According to DFT-PBEsol, Au3Ag2Sn (space group R32) (on the lattice of Au3In2Sn) has a resistivity times mean free path, ρλ (along c) of 15.28 10⁻¹⁶ Ω m².
According to r²SCAN+D3(BJ), GaNb₅ (space group P2/m) (+1.5% strain applied along the [100] axis) has a volume of 17 Å³ per atom.
At the DFT (LDA) level, Pb₂CGe (space group P3m1) shows a volume of 23 Å³ per atom.
According to MACE-MPA-0 (machine-learned potential), W₃Ta₂CN₄ (space group P3m1) has a bulk modulus of 374 GPa.
According to PET-OMat-S (machine-learned potential), PdCoGe₄ (space group R-3m) (-3% (0001) biaxial strain) has a lowest optical phonon at the zone centre (negative if imaginary) of 72.45 cm⁻¹.
According to DFT (LDA), half-Heusler NbIrGe (space group F-43m) has a mean electron effective mass of 0.22 electron masses.
According to r²SCAN+D3(BJ), As₂OSe₂ (space group C2/m) has a formation energy of -0.4 eV per atom.
According to PET-OMat-S (machine-learned potential), Cu₃AsTe₄ (space group I-42m) has a formation energy of 0.0 eV per atom.
At the HSE03 level, VAu4 (space group I4/mmm) (-3% biaxial strain in the (001) plane) shows a density of states within about 0.2 eV of the Fermi level of 0.477 states/eV per atom and a mean in-plane stress, positive in tension of -4.289 GPa.
At the DFT (r2SCAN) level, SnRuNb₆ (space group Pm-3) shows an electron-phonon coupling constant λ of 0.595 and an electrons' mean free path at 300 K of 2.777 nm.
In experiments on unstrained VFe (Pm-3m), the net moment is 0.41 μB/atom (roughly). According to DFT-PBEsol, VFe (space group Pm-3m) ((001) plane strained biaxially by -3%, remaining dimensions unchanged) has a net magnetic moment of 0.4 μB per atom.
According to DFT (r2SCAN), InSrB₂O₆ (space group R-3) has a volume of 13 Å³ per atom.
According to hybrid DFT (HSE06), Au₂V (space group Cmcm) has a formation energy of -0.3 eV per atom.
According to DFT (r2SCAN), Li6AsP (space group P-6m2) has a volume of 15 Å³ per atom.
At the DFT (r2SCAN) level, PbSr₂Ge₃Sb₃As (space group Cm) shows a mean distance from Ge to its 6 nearest neighbours of 3.082 Å and a mean distance from Pb to its 6 nearest neighbours of 3.111 Å.
Experiment gives unstrained Pt3V (Pm-3m) a saturation moment per atom of 0.025 μB (4.2 K, high-field magnetization to 150 kOe). At the MN15-L level, L12 Pt₃V (+1% strain applied along the [111] axis) (remark: doubtful) shows a net magnetic moment of 0.4 μB per atom.
According to DFT (LDA), CaAl2S4 (space group P-42m) (remark: without LO-TO splitting) has a highest zone-center phonon frequency of 499 cm⁻¹.
According to hybrid DFT (HSE06), Ga₂MnSO₃ (space group P1) (remark: not the ground state; doubtful: two programs disagree under PBEsol) has a largest spin moment on one atom of 4.305 μB.
At the vdW-DF-cx level, SrLaAu2P2 (space group P-3m1) shows a lowest optical phonon at the zone centre (negative if imaginary) of 70.63 cm⁻¹.
At the PET-OMat-S (machine-learned potential) level, Mg₂SrSb₂ (space group P-3m1) shows a mean lattice thermal conductivity at 300 K of 5.351 W/(m K), a lattice thermal conductivity across the c axis at 300 K of 5.516 W/(m K), a lattice thermal conductivity along the c axis at 300 K of 5.020 W/(m K) and a mean lattice thermal conductivity at 300 K with a single isotope of each element of 5.416 W/(m K).
According to hybrid DFT (HSE06), Ag₂CaSe₂ (space group P-3m1) (using the CaAg₂Te₂ cell parameters) has a calculated smallest direct gap of 1.284 eV.
At the DFT (r2SCAN) level, Sr₄As₂ClBr (space group P2/m) (-1% (100) biaxial strain) (remark: without LO-TO splitting) shows a highest zone-center phonon frequency of 181 cm⁻¹.
According to SCAN+rVV10, sulfur (S) (space group Cmcm) (external pressure of 4 GPa) has a calculated smallest direct gap of 1.106 eV.
According to MACE-MPA-0 (machine-learned potential), VTaSi (space group Imma) has a shear modulus (Hill average) of 103.8 GPa, a Young's modulus (Hill average) of 267.4 GPa, a Poisson's ratio (Hill average) of 0.289, a longitudinal speed of sound in a polycrystal of 5.948 km/s, a transverse speed of sound in a polycrystal of 3.242 km/s and an elastic Debye temperature of 440.7 K.